Calculated properties

CsGe2Br5 (P1) / HSEsol / mean atomic volume: 34.4 A^3/atom
O'3-sodium nickelate (C2/m) / r²SCAN / mean atomic volume: 9.8 A^3/atom; vs measured: volume 9.98 Å³/atom (diffraction)
CsCuSe$_{4}$ (P2$_{1}$2$_{1}$2$_{1}$) / r²SCAN+rVV10 / mean atomic volume: 30.2 A^3/atom
tetragonal scheelite BiVO4 (I41/a) / r²SCAN+D4 / mean atomic volume: 12.6 A^3/atom; vs measured: BiVO4 (Pbcn): volume 13.51 Å³/atom (diffraction)